Computed values

[DFT (r2SCAN)] Ca3PdCu (space group P21/m): mean atomic volume = 25.9 Å³/atom
[DFT-PBEsol] In5LaMn (space group P4/mmm, No. 123): mean atomic volume = 23.9 Å³/atom
[DFT-PBEsol] Sr2AuN (space group P21/m): mean atomic volume = 22.7 Å³/atom [observed: Sr2AuN (Cmcm): volume = 23.61 Å³/atom (diffraction)]
[r2SCAN+D3(BJ)] IO6PtRb (space group P312, No. 149): mean atomic volume = 16.3 Å³/atom
[PET-MAD-S 1.6 (machine-learned potential)] BaIrSnGe (space group P4/nmm): mean atomic volume = 27.2 Å³/atom
[DFT (r2SCAN)] Co2Ni3 (space group R-3m, No. 166): mean atomic volume = 10.6 Å³/atom
[DFT-PBEsol] Y4ScSb5 (space group I4/m): mean atomic volume = 27.8 Å³/atom
[r2SCAN+D3(BJ)-ATM] AgGaSc (space group Immm, No. 71): mean atomic volume = 18.2 Å³/atom
[r2SCAN+D3(BJ)] Ca4In2O (space group I4_1/amd, No. 141): mean atomic volume = 23.4 Å³/atom
[DFT-PBEsol] Al6HfNb5Pd4 (space group Amm2, No. 38): mean atomic volume = 16.8 Å³/atom
[PET-MAD-S 1.6 (machine-learned potential)] Ba2Cd6N6Sr (space group P-31m, No. 162): mean atomic volume = 17.5 Å³/atom
[PET-OMat-S (machine-learned potential)] CoGeZr (space group Pnma, No. 62): mean atomic volume = 15.6 Å³/atom
[hybrid DFT (HSE06)] Li6Ba4TaNbN8 (space group C2): mean atomic volume = 15.3 Å³/atom
[MACE-MPA-0 (machine-learned potential)] chalcopyrite-type zinc germanium diphosphide: mean atomic volume = 20.6 Å³/atom [observed: volume = 20.05 Å³/atom (diffraction)]
[DFT-PBEsol] Al4RuSc5 (space group P4/mmm, No. 123): mean atomic volume = 18.1 Å³/atom
[EAM (force field)] Ag3Co7 (space group Amm2, No. 38): mean atomic volume = 13.1 Å³/atom
[EAM (force field)] Co4NiTi (space group F-43m, No. 216): mean atomic volume = 12.5 Å³/atom
[DFT (r2SCAN)] SrMnF6 (space group R-3m): mean atomic volume = 12.4 Å³/atom
[PET-MAD-S 1.6+D3(BJ) (machine-learned potential)] Cu2O2Se2Sr2Zn (space group I4/mmm, No. 139): mean atomic volume = 16.5 Å³/atom
[PET-OMat-S (machine-learned potential)] nickel monogermanide (NiGe) (space group P2_13, No. 198): mean atomic volume = 13.2 Å³/atom [observed: NiGe (Pnma): volume = 13.40 Å³/atom (diffraction)]
[DFT-PBEsol] hexagonal La2O3 (space group P-3m1): mean atomic volume = 16.0 Å³/atom [observed: La2O3 (Ia-3): volume = 18.62 Å³/atom (diffraction)]
[DFT-PBEsol] Ag2GaY3 (space group C2/m, No. 12): mean atomic volume = 22.7 Å³/atom
[DFT-PBEsol] N3OZr4 (space group Cmmm, No. 65): mean atomic volume = 11.8 Å³/atom
[PET-OMat-S (machine-learned potential)] neptunium monotelluride (NpTe) (space group Pm-3m, No. 221): mean atomic volume = 27.1 Å³/atom